First-principles data

hexagonal BiPd₂Sb (P6̄m2, hexagonal), neutral Sb vacancy, 32-site supercell, all Δμ = 0 relative to the elemental phases by r²SCAN (remark: doubtful: it includes the strain energy of another functional's geometry) -> defect formation energy 1.75 eV
trigonal Ti₃CN₂(101̄0) surface (P3̄m1, trigonal), slab thickness = 10.4 Å by PET-OMat-S (machine-learned potential) -> surface energy 3.00 J m-2
cubic zirconium nitride(110) surface, slab thickness = 6.5 Å by GGA-PBE -> density of states N(E) averaged over approximately EF ± 0.2 eV 0.494 states/eV per atom
tetragonal GeSi₅N₈ (I4̄, tetragonal), neutral N interstitial, 28-site supercell, all Δμ = 0 relative to the elemental phases by PET-OMat-S (machine-learned potential) -> defect formation energy 4.22 eV
trigonal Zn₄Cd₃MgO₈ (P3m1, trigonal), neutral O vacancy (next to 3 Cd and 1 Zn), 32-site supercell, all Δμ = 0 relative to the elemental phases by PBE+D3(BJ) (remark: doubtful: it includes the strain energy of another functional's geometry) -> defect formation energy 1.90 eV
matlockite-type BaFCl (P4/nmm) by PET-OMAD-S (machine-learned potential) -> average volume per atom 22.7 Å³ per atom [experiment: volume 23.25 Å³/atom (diffraction)]
trigonal Al₂CaCGe (P3m1, trigonal), neutral Al vacancy (4-fold site), 30-site supercell, all Δμ = 0 relative to the elemental phases by GGA-PBE -> defect formation energy 0.66 eV
monoclinic Mo₃Nb₂(100) surface (C2/m, monoclinic), slab thickness = 6.5 Å by GGA-PBEsol -> density of states N(E) averaged over approximately EF ± 0.2 eV 1.172 states/eV per atom
trigonal Sn₆C₅Ge (P3m1, trigonal) by rSCAN -> density of states N(E) averaged over approximately EF ± 0.4 eV 0.115 states/eV per atom
orthorhombic Pb₂Ge₂SSeTe₂ (Pmm2, orthorhombic) by optB88-vdW (remark: doubtful: it includes the strain energy of another functional's geometry) -> ΔE_mix vs. Pmm2 Pb₄SSeTe₂ and Pmm2 Ge₄SSeTe₂ 36.38 meV per atom
monoclinic SnTiS₄ (P2/m, monoclinic) by PBE+D3(BJ) -> cell parameter a 5.588 angstrom, b lattice parameter 3.524 angstrom, c-axis length 6.246 angstrom, density 3.981 g/cm3, average distance from each atom to its closest neighbor 2.467 angstrom, conventional unit-cell parameter β 91.22 °
β-gallium(III) selenide, neutral Ga vacancy (site 2 of 2), 30 atoms per supercell by r²SCAN -> avg. 1NN radial relaxation around the defect (+ outward, − inward) -0.297 angstrom, largest displacement of a host atom 1.028 angstrom
orthorhombic MoW (Cmme, orthorhombic) by GGA-PBEsol -> density of states N(E) averaged over approximately EF ± 0.4 eV 0.542 states/eV per atom
GeSi5 (C2/m) by GGA-PBE -> Debye temperature derived from elastic moduli 551.2 K
InS (indium monosulfide), 2D sheet by r²SCAN -> electron affinity χ 3.65 eV
1T-HfSe2 (P-3m1), sheet, 1 layer by LDA -> E_f -1.27 eV/atom